DFT results

crystal & symmetry & case & method & remark & result & lab value \\
\hline
Al₂Se₂Te & R3̄m & - & PBE+D3(BJ) & - & energy of formation -0.63 eV/atom & - \\
Sr₂PbZrO₆ & Fm3̄m & P = 2.5 GPa & r²SCAN & - & mean electron mass 0.38 m_e & - \\
Ge₂ZrTiO₆ & P4/mmm & - & r²SCAN & - & energy of formation -2.15 eV/atom & - \\
niccolite (NiAs) & - & (101̄0) in-plane biaxial strain of -1% & PBE & - & volume 14.6 Å³/atom & unstrained NiAs (P63/mmc): volume 14.07 Å³/atom (diffraction) \\
CdHgBiF & P6̄m2 & - & PBE+D3 & - & volume 29.5 Å³/atom & - \\
KFeTe₂ & C2/c & - & HSE06 & doubtful: the step to a band edge, which was taken from another method's bands, may not hold here & theoretical smallest direct gap 1.450 eV & - \\
RbNiBO3 & P212121 & - & PBE+U & - & energy of formation -2.11 eV/atom & - \\
rhombohedral Bi & - & (0001) in-plane biaxial strain of -1% & LDA & - & volume 33.2 Å³/atom & unstrained Bi (R-3m): volume 35.38 Å³/atom (diffraction) \\
CsRbSnI₆ & F4̄3m & uniaxial [111] strain of +0.75% & PBEsol & - & volume 42.5 Å³/atom & - \\
Mo₅Ag₂ & Fmmm & (001) in-plane biaxial strain of -1.5% & PET-OMat-S (machine-learned potential) & - & volume 16.0 Å³/atom & - \\
In₂Te₃ & P6₁ & - & PBEsol & - & density 5.769 g/cm³; mean distance to the nearest neighbour 2.792 Å; lattice constant a 7.617 Å; lattice constant c 21.05 Å; mean distance from the Te site to its 3 nearest neighbours 2.888 Å & In2Te3 (sphalerite, F-43m): density 5.8 g/cm³ (high-temperature form) \\
ordered Si₀.₅Ge₀.₅ & P3m1 & - & MACE-MPA-0 (machine-learned potential) & - & bulk modulus 77 GPa & - \\
RbLaSn2O6 & I-42m & - & MACE-MPA-0 (machine-learned potential) & - & volume 13.9 Å³/atom & - \\
NiCu & C2/m & +1.2% [001]/[010] shear strain & PBE & - & net moment 0.09 μB/atom & - \\
LiInO₂ & R3̄m & - & LDA & - & volume 10.5 Å³/atom & - \\
14H-SiC & P3m1 & -1.5% biaxial strain in the (10-10) plane & PET-OMat-S (machine-learned potential) & - & volume 10.2 Å³/atom & unstrained SiC (P3m1): volume 10.35 Å³/atom (diffraction) \\
Tm₂Fe₁₅Ga₂C₃ & R3̄m & - & PBE & - & energy of formation -0.14 eV/atom & - \\
CdCoO2 & P-4m2 & -0.5% uniaxial strain along [110] & PBE & doubtful & density of states within about 0.4 eV of the Fermi level 0.340 states/eV per atom & - \\
CoNiSi₄ & C2/m & (001) in-plane biaxial strain of +0.75% & PBEsol & - & density of states within about 0.4 eV of the Fermi level 0.186 states/eV per atom; energy relative to the unstrained cell 1.205 meV/atom; mean in-plane stress, positive in tension 1.999 GPa & - \\
NbMoO₅ & Amm2 & - & PBE & - & density of states within about 0.2 eV of the Fermi level 0.302 states/eV per atom; spin polarisation near the Fermi level -5.51 %; largest spin moment on one atom 0.384 μB & - \\
Ca₂Mg₄AsBi₃ & Cm & uniaxial [001] strain of +2.4% & HSE06@PBE & - & theoretical smallest direct gap 0.890 eV & - \\
HfZr2TaN4 & P3m1 & - & PBE & - & density 10.69 g/cm³; mean distance to the nearest neighbour 2.250 Å; lattice constant a 3.118 Å; lattice constant c 22.05 Å; mean distance from the Zr site to its 6 nearest neighbours 2.286 Å & - \\
Ru₄PbSi₃ & R3 & - & RPBE & - & volume 15.2 Å³/atom & - \\
β-Sn-type InSb & - & - & r2SCAN+rVV10 & - & density of states within about 0.2 eV of the Fermi level 0.385 states/eV per atom; mean Fermi velocity 12.56 10⁵ m/s & - \\
Cs₂InBiBrCl₅ & I4mm & - & PBE & - & hole mass (harmonic mean over directions) 0.188 m_e & - \\
Bi₂Sb₂Se₃Te₃ & - & isolated sheet & PBEsol & - & theoretical band gap 0.70 eV & - \\
TiV₃Co₄Si₄ & Pm & - & PBEsol & - & energy of formation -0.72 eV/atom & - \\
Pb2HfSnO6 & P4/mmm & - & revPBE & - & theoretical band gap 2.52 eV & - \\
SbO & Pm3̄m & - & r2SCAN+rVV10 & - & bulk modulus 121 GPa & - \\
Mo₃AlC₂ & P6₃/mmc & - & PBEsol & - & density 7.677 g/cm³; mean distance to the nearest neighbour 2.216 Å; lattice constant a 3.031 Å; lattice constant c 18.43 Å; mean distance from the Mo site to its first shell of neighbours 2.128 Å & - \\
zinc-blende TaC & - & - & PBEsol & - & elastic constant C44 87.58 GPa & - \\
L10 FeNi & - & - & PBEsol & - & net moment 1.58 μB/atom & Fe0.5Ni0.5 (alloy, Fm-3m): saturation moment per atom 1.65 μB (magnetisation) \\